Simulation summary

With non-SCC DFTB (tight binding), we obtain for β-cristobalite SiO$_2$ (space group I-42d) (uniaxial strain ∥ [001]: +2%) a volume of 14.1 Å³/atom. In experiments on unstrained SiO2 (P3221), the volume is 12.55 Å³/atom (diffraction).
With LDA+SOC, we obtain for antifluorite Li$_2$Te (space group Fm-3m) a volume of 21.6 Å³/atom. When it is measured, the volume is 22.93 Å³/atom (diffraction).
Calculations on layered perovskite Sr$_2$TiO$_4$ with DFT-PBEsol yield a volume of 13.4 Å³/atom. When it is measured, the volume is 13.58 Å³/atom (diffraction).
With revTPSS, we obtain for alpha-GeTe (space group R3m) a volume of 26.8 Å³/atom. In experiments on GeTe (Fm-3m), the volume is 26.81 Å³/atom (diffraction).
With MEAM (force field), we obtain for C (space group Fd-3m) (at p = 15 GPa) a volume of 5.4 Å³/atom. In the lab, C (Fd-3m) at ambient pressure shows a volume of 5.67 Å³/atom (283 K, diffraction).
With DFT (LDA), we obtain for CsCl-type LiMg a volume of 19.0 Å³/atom.
With DFT-PBE, we obtain for K (space group Im-3m) a volume of 64.1 Å³/atom. As measured, K (Im-3m) has a volume of 71.77 Å³/atom (66 K, diffraction).
With PET-OMat-S (machine-learned potential), we obtain for SnSiO4 (space group I-4) (-3.6% uniaxial strain along [001]) a volume of 18.3 Å³/atom.
With MACE-MPA-0 (machine-learned potential), we obtain for LaTe (space group P6$_3$/mmc) a volume of 34.6 Å³/atom. Experiment gives LaTe (Fm-3m) a volume of 32.91 Å³/atom (diffraction).
With DFT-PBEsol, we obtain for cubic GaSb (uniaxial strain ∥ [111]: +1.5%) a volume of 28.8 Å³/atom.
Calculations on RuSe2 (space group Pnnm) with DFT-PBEsol yield a volume of 18.0 Å³/atom. In the lab, RuSe2 (Pa-3) shows a volume of 17.41 Å³/atom (diffraction).
Calculations on K$_2$O$_6$BrCl (space group R3m) with DFT-PBEsol yield a volume of 16.5 Å³/atom.
With PBE+D3, we obtain for NaInSe$_2$ (space group R-3m) (at p = 4 GPa) a volume of 22.1 Å³/atom. Experimentally, NaInSe2 (R-3m) at ambient pressure has a volume of 23.79 Å³/atom (diffraction).
Calculations on rhombohedral Sb (space group R-3m) with RPBE yield a volume of 33.5 Å³/atom. Measurements on it find a volume of 29.96 Å³/atom (4 K, diffraction).
With PBE+D4, we obtain for K2Te (space group Fm-3m) (at 1.5 GPa) a volume of 41.8 Å³/atom. Experiment gives K2Te (Fm-3m) at ambient pressure a volume of 46.50 Å³/atom (diffraction).
With DFT (r2SCAN), we obtain for AlB2-type VB$_2$ (space group P6/mmm) (at p = 15 GPa) a volume of 7.4 Å³/atom. Experiment gives VB2 (P6/mmm) at ambient pressure a volume of 7.93 Å³/atom (295 K, diffraction).
Calculations on RuO$_2$ (space group P4$_2$/mnm) (uniaxial strain ∥ [110]: +2.25%) with SevenNet-0 (machine-learned potential) yield a volume of 10.9 Å³/atom. As measured, unstrained RuO2 (P42/mnm) has a volume of 10.46 Å³/atom (diffraction).
Calculations on TiNi$_2$B (space group Fm-3m) with SevenNet-0 (machine-learned potential) yield a volume of 10.0 Å³/atom.
Calculations on wurtzite ZnO (space group P63mc) (at 7.5 GPa) with Tersoff (force field) yield a volume of 11.3 Å³/atom. Measurements on ZnO (P63mc) at ambient pressure find a volume of 11.80 Å³/atom (diffraction).
Calculations on Hf$_2$AlNbN$_4$ (space group I-4m2) with SevenNet-l3i5 (machine-learned potential) yield a volume of 11.0 Å³/atom.
Calculations on Cu3Au-type HfRh$_3$ with PW91 yield a volume of 15.4 Å³/atom. Measurements on it find a volume of 14.96 Å³/atom (diffraction).
With DFT (r2SCAN), we obtain for rock-salt HfC (+0.5% (110) biaxial strain) a volume of 12.6 Å³/atom.
Calculations on VWCN (space group R3m) with LAK yield a volume of 10.0 Å³/atom.
With rigid-ion Morse (force field), we obtain for Ruddlesden-Popper Ba$_2$SnO$_4$ a volume of 16.4 Å³/atom. Experimentally, it has a volume of 16.17 Å³/atom (diffraction).
With r²SCAN+D4, we obtain for wurtzite AlN (space group P6$_3$mc) (+1.2% (0001) biaxial strain) a volume of 10.5 Å³/atom. In experiments on unstrained AlN (P63mc), the volume is 10.43 Å³/atom (diffraction).
Calculations on Nb$_2$Mo$_3$ (space group R-3m) with optB88-vdW yield a volume of 16.7 Å³/atom.
Calculations on Al2PAs (space group P-4m2) (+1% biaxial strain in the (001) plane) with PET-MAD-S 1.6 (machine-learned potential) yield a volume of 21.9 Å³/atom.
Calculations on TiPtSi (space group Pnma) with DFT (LDA) yield a volume of 14.3 Å³/atom.
Calculations on MoRu$_2$Al (space group Fm-3m) with DFT (r2SCAN) yield a volume of 14.1 Å³/atom.
Calculations on PdAuGaSb (space group P3m1) with DFT-PBE yield a volume of 20.5 Å³/atom.
Calculations on CuAl (space group P63/mmc) with PET-OMat-S (machine-learned potential) yield a volume of 13.6 Å³/atom. When CuAl (C2/m) is measured, the volume is 14.03 Å³/atom (diffraction).
With CHGNet 0.3.0 (machine-learned potential), we obtain for cassiterite (SnO$_2$) (-2% (001) biaxial strain) a volume of 12.3 Å³/atom. In the lab, unstrained SnO2 (P42/mnm) shows a volume of 11.92 Å³/atom (diffraction).